Computed values

crystal & space group & system & method & remark & result & measured \\
\hline
Sr$_{2}$LuFeO$_{6}$ & No. 225 & - & PBEsol & - & E$_{form}$ -2.5 eV/atom & - \\
Sb2AsTe & C2/m & - & PBEsol & - & density ρ 6.827 g cm⁻³; average nearest-neighbour interatomic distance 2.953 Å; unit cell dimension a 14.29 Å; cell parameter along the b axis 8.588 Å; c-axis length 8.416 Å; lattice angle β of the conventional cell 122.9 deg & - \\
ScBN$_{2}$ & No. 156 & in the unit cell of AlBN$_{2}$ & LAK & - & near-Fermi-level density of states (DOS, window half-width ≈ 0.4 eV) 0.687 states/eV per atom & - \\
LuFeC$_{2}$ & No. 129 & - & PBEsol & - & near-Fermi-level density of states (DOS, window half-width ≈ 0.2 eV) 0.482 states/eV per atom; near-E$_{F}$ spin polarization -41.27 %; largest atomic spin magnetic moment 0.848 μ_B; magnetocrystalline anisotropy per atom (positive favours an easy axis over an easy plane) -0.013 meV per atom; magnetocrystalline anisotropy energy density (positive for an easy axis) -0.195 MJ/m³; M$_{orb}$ for the most magnetic atomic species 0.020 μ_B & - \\
C$_{4}$H$_{7}$BrINTe$_{2}$ & No. 9 & under an applied pressure of 6 GPa & r2SCAN+D4 & - & average volume per atom 13 Å³/atom & - \\
Rb$_{2}$CdSnTe$_{4}$ & No. 121 & - & PBEsol & without LO-TO splitting & maximum zone-center phonon frequency (no LO-TO splitting) 189 1/cm & - \\
Ni$_{2}$CuIn$_{4}$ & No. 166 & in the unit cell of Ni$_{2}$CuSn$_{4}$ & AM05 & - & near-Fermi-level density of states (DOS, window half-width ≈ 0.2 eV) 0.523 states/eV per atom & - \\
In$_{3}$GaTe$_{3}$Se & No. 8 & uniaxial strain ε = -1.5% along [010] & PET-OMAD-S (machine-learned potential) & - & average volume per atom 27 Å³/atom & - \\
Na$_{2}$YLaTe$_{4}$ & No. 10 & - & PBEsol & - & E$_{form}$ -1.3 eV/atom & - \\
In$_{12}$C$_{2}$P$_{3}$N & No. 1 & (001) in-plane biaxial strain of +1.2% & r2SCAN & - & distance from nitrogen to the furthest atom in its first coordination sphere 2.487 Å; relative change in the (001) interplanar spacing -1.213 % & - \\
pseudobrookite-type Sc$_{2}$TiO$_{5}$ & - & - & HSE06 & - & calculated minimum direct band gap 4.975 eV & - \\
Nb8Sn3AuC4 & Imm2 & at 3 GPa & HSE06 & - & average volume per atom 15 Å³/atom & - \\
Cu$_{7}$Cd & No. 225 & under an applied pressure of 20 GPa & WC & - & near-Fermi-level density of states (DOS, window half-width ≈ 0.2 eV) 0.294 states/eV per atom & - \\
Cu2FeAlO4 & P-3m1 & +3% biaxial strain in the (10-10) plane & HSE06 & - & largest atomic spin magnetic moment 1.033 μ_B & - \\
Zr$_{3}$CrAl$_{2}$C$_{2}$ & No. 156 & - & HSEsol & doubtful & average volume per atom 16 Å³/atom & - \\
VCo$_{3}$ & No. 194 & (10-10) in-plane biaxial strain of -3% & HISS & - & near-Fermi-level density of states (DOS, window half-width ≈ 0.4 eV) 0.275 states/eV per atom & - \\
C$_{14}$H$_{24}$N$_{2}$NiO$_{15}$P$_{4}$ & No. 15 & under an applied pressure of 2 GPa & r2SCAN+rVV10 & - & lowest Γ-point phonon frequency excluding acoustic modes (imaginary reported as negative) 51.65 1/cm & - \\
CoCrF$_{6}$ & No. 148 & - & SCAN & - & net spin moment 0.1 μB per atom & - \\
DyCu2Sn2 & I4/mmm & - & BEEF-vdW & - & near-E$_{F}$ spin polarization -80.18 %; largest atomic spin magnetic moment 4.447 μ_B & - \\
ScMn$_{2}$Ga$_{4}$ & No. 139 & - & v2-sregTM & - & near-Fermi-level density of states (DOS, window half-width ≈ 0.2 eV) 0.616 states/eV per atom; near-E$_{F}$ spin polarization -6.65 %; largest atomic spin magnetic moment 2.628 μ_B & - \\
Ti$_{4}$N$_{3}$O & No. 65 & - & HSE06 & - & average volume per atom 9 Å³/atom & - \\
MgSiO3 & Pbca & - & PBEsol & - & unit cell dimension a 5.186 Å; cell parameter along the b axis 18.27 Å; c-axis length 8.829 Å; density ρ 3.189 g cm⁻³; average nearest-neighbour interatomic distance 1.699 Å; smallest first-neighbour distance of silicon 1.597 Å & a = 5.179, b = 18.216, c = 8.813 Å (diffraction, on the paper's own axes), density 3.18 g/cm³ (enstatite) \\
Fe$_{3}$Ni & No. 166 & - & PBEsol & - & average band velocity magnitude at E$_{F}$ 2.974 10⁵ m/s; near-E$_{F}$ spin polarization -42.11 %; shear modulus (VRH average) 79.84 GPa; Young's modulus E in the Hill approximation 210.0 GPa; C$_{11}$ 345.7 GPa; C$_{12}$ 160.5 GPa & - \\
La$_{3}$Y$_{3}$PSb$_{5}$ & No. 1 & - & PBEsol & - & near-Fermi-level density of states (DOS, window half-width ≈ 0.4 eV) 0.211 states/eV per atom & - \\